Computed values

MoReSe4, nanosheet, +2.25% uniaxial strain along a shortest lattice vector | rev-vdW-DF2 | work function 4.42 eV
MnFeNi (space group Cm) | vdW-DF | electronic DOS in a window of about ±0.4 eV centered on the Fermi energy 1.333 states/eV per atom | largest atomic spin magnetic moment 1.952 μ_B
KBiSn2O6 (space group P4/mmm) | GGA-PBEsol | formation energy per atom -1.58 eV per atom
ScGa2AlO6 (space group R3), +2.4% uniaxial strain along [0001] | GLLB-SC | hole effective mass (harmonic mean over directions) 2.652 m0
FeCrSi2 (space group P21), +3% uniaxial strain along [100] | RPBE | electronic DOS in a window of about ±0.2 eV centered on the Fermi energy 0.869 states/eV per atom | spin polarisation near the Fermi level -8.13 % | largest atomic spin magnetic moment 0.522 μ_B
HfV2MoN4 (space group P2/m), -2.4% biaxial strain in the (001) plane | DFT-LDA | electronic DOS in a window of about ±0.2 eV centered on the Fermi energy 0.336 states/eV per atom
TiTaAl2 (space group P3m1), +2.4% biaxial strain in the (0001) plane | GGA-PBE | ΔE vs. the undeformed cell 14.19 meV per atom | average of the two in-plane principal stresses (tension taken as positive) 5.513 GPa
bismuth thiophosphate (space group I-4) | GGA-PBEsol | C33 36.46 GPa | C44 16.26 GPa | ν (Hill average) 0.349 | longitudinal acoustic velocity (polycrystalline average) 3.602 km/s | shear sound speed (polycrystalline) 1.733 km/s | θD^el 203.6 K
CaSnO2S (space group P4/mmm) | MACE-MPA-0 (machine-learned potential) | Hill-averaged shear modulus GH 46.20 GPa | polycrystalline Young's modulus (Hill) 115.4 GPa | C11 253.8 GPa | C12 84.92 GPa | C13 31.14 GPa | C33 63.13 GPa
CuAu-ordered GaAs0.5Sb0.5 (space group P-4m2) | DFT-LDA | formation energy per atom -0.18 eV per atom
Ti2Sn2S7Se, sheet, +3.2% uniaxial strain along a shortest lattice vector | optB88-vdW | work function 6.30 eV
Ba2TiRuO6 (space group P4/mmm) | GGA-PBEsol | electronic DOS in a window of about ±0.2 eV centered on the Fermi energy 0.392 states/eV per atom
trichromium silicide (space group Pm-3n) | r²SCAN (remark: without LO-TO splitting) | highest phonon wavenumber at q = 0 (without LO–TO splitting) 430 1/cm
ordered Si0.5Ge0.5 (space group P-3m1), +1.2% biaxial strain in the (0001) plane | GGA-PBEsol (remark: without LO-TO splitting) | highest phonon wavenumber at q = 0 (without LO–TO splitting) 474 1/cm [experimental value: Si0.5Ge0.5 (diamond-type random alloy, Fd-3m): highest zone-centre phonon 490 cm⁻¹ (film, 300 K, Raman scattering)]
Sr2HfTiO6 (space group P4/m), -0.5% uniaxial strain along [001] | GGA-PBEsol | volume per atom 12.7 Å³/atom
InGa3P2Sb2 (space group R3m) | SevenNet-0 (machine-learned potential) | volume per atom 26.7 Å³/atom
VPtS4 (space group P2/m) | WC (remark: doubtful: it includes the strain energy of another functional's geometry) | formation energy per atom -0.62 eV per atom
MgBi2O5 (space group Cmcm) | GGA-PBE | theoretical Eg 0.00 eV
CrNbHfN3 (space group P3m1) | r²SCAN (remark: not the ground state) | electronic DOS in a window of about ±0.4 eV centered on the Fermi energy 0.320 states/eV per atom | largest atomic spin magnetic moment 2.545 μ_B
Zr2HfSe6 (space group P-3m1) | SevenNet-0 (machine-learned potential) | formation energy per atom -1.17 eV per atom
calcite-type sodium nitrate, -0.75% biaxial strain in the (0001) plane | GGA-PBEsol | ΔE vs. the undeformed cell 0.417 meV per atom | average of the two in-plane principal stresses (tension taken as positive) -0.486 GPa
cuprostibite (dicopper antimonide), -1.5% biaxial strain in the (001) plane | PET-OMAD-S (machine-learned potential) | ΔE vs. the undeformed cell 2.886 meV per atom | average of the two in-plane principal stresses (tension taken as positive) -1.993 GPa
Li2BiSbO6 (space group P4/m) | MACE-MPA-0 (machine-learned potential) | lowest optical-branch frequency at the BZ center (negative for an imaginary mode) -197.7 1/cm
TaNbCN (space group P-6m2) | DFT-LDA | electronic DOS in a window of about ±0.2 eV centered on the Fermi energy 0.491 states/eV per atom
4H-gallium selenide, +2.4% biaxial strain in the (0001) plane, other dimensions held | PBE+D3(BJ) | ΔE vs. the undeformed cell 9.700 meV per atom | average of the two in-plane principal stresses (tension taken as positive) 2.504 GPa
Rb3Ge3Br2ClI6 (space group Cm), +0.75% biaxial strain in the (001) plane | GGA-PBEsol | effective mass of electrons 0.11 m0
Mo2VN3 (space group Cmc21) | GGA-PBEsol | volume per atom 9.4 Å³/atom
ordered Sn0.25Si0.25Ge0.5 (space group P-4m2), -1% uniaxial strain along [100] | GGA-PBE | volume per atom 25.7 Å³/atom
MgPbS2 (space group Pmmn), -1% uniaxial strain along [100] | HSE06@PBE | theoretical Eg 1.61 eV
Y4Sb2Se3 (space group P-43m) | LAK (remark: doubtful: the gap is so narrow that the bands may be inverted) | hole effective mass (harmonic mean over directions) 0.154 m0
InGa2Al2N5 (space group Cm), +0.8% uniaxial strain along [001] | GGA-PBEsol | volume per atom 11.7 Å³/atom
Ag3AuCu2Sn2 (space group Amm2), -1.5% biaxial strain in the (001) plane | PBE+D3(BJ) | theoretical Eg 0.00 eV